Computed values

- cubic RuAl [Pm-3m, no. 221], lattice parameters set to RuSi values: r²SCAN electrical resistivity at 300 K 5 μΩ·cm [measured: unstrained RuAl (Pm-3m): resistivity 14.3 μΩ cm (polycrystal, 300 K, van der Pauw)]
- tetragonal ZrTaSi2 [P4/mmm, no. 123]: PBEsol electrical resistivity at 300 K 45 μΩ·cm
- MoAlN2 [P3m1]: PBEsol ρ × λ (directional average) 10.64 10⁻¹⁶ Ω m², product of resistivity and electron mean free path in the ab plane 11.89 10⁻¹⁶ Ω m², ρ_0λ along c 8.792 10⁻¹⁶ Ω m², Poisson's ratio from the Hill-averaged bulk and shear moduli 0.344, v_L (polycrystal) 7.632 km s⁻¹, polycrystalline transverse sound velocity 3.718 km s⁻¹
- ScPt2In [Fm-3m]: r²SCAN (remark: without LO-TO splitting) highest optical phonon frequency at Γ 219 cm-1
- trigonal CaCd2As2 [P-3m1, no. 164]: PET-OMAD-S (machine-learned potential) volume per atom 23 Å³ per atom [measured: volume 23.99 Å³/atom (diffraction)]
- dhcp Ag, initial structure: P63/mmc: PBE (remark: doubtful) Fermi velocity averaged over the Fermi surface 13.79 10⁵ m/s
- cubic BP, uniaxially strained by +2.4% along [001], zero transverse strain: GW (G0W0@PBE) computed lowest direct band-gap energy E_dir 4.178 eV [measured: BP (F-43m): smallest direct gap 4.25 eV (film, photo- and electroreflectance)]
- trigonal HfZr2N3 [P-3m1, no. 164]: PBEsol ρ_0λ along c 7.986 10⁻¹⁶ Ω m², Poisson's ratio from the Hill-averaged bulk and shear moduli 0.249, v_L (polycrystal) 7.180 km s⁻¹, polycrystalline transverse sound velocity 4.150 km s⁻¹, Debye characteristic temperature from elastic data 604.8 K
- rhombohedral CdI2 [R-3m, no. 166]: vdW-DF-cx volume per atom 36 Å³ per atom [measured: CdI2 (P3m1): volume 35.47 Å³/atom (diffraction)]
- tetragonal Ti3VCN3 [P4mm, no. 99]: SevenNet-l3i5 (machine-learned potential) volume per atom 10 Å³ per atom
- B2 AuZn [Pm-3m]: PBE+SOC DOS within ~0.2 eV of E_F 0.228 states/eV per atom, Fermi velocity averaged over the Fermi surface 14.59 10⁵ m/s
- antifluorite Na2Te: PBEsol density 3.023 g/cm^3, average nearest-neighbour interatomic distance 3.140 Å, unit-cell parameter a 7.252 Å, ⟨d_NN⟩ (Na site, 4-fold coordination) 3.140 Å [measured: density 2.9 g/cm³, a = 7.329 Å (antifluorite)]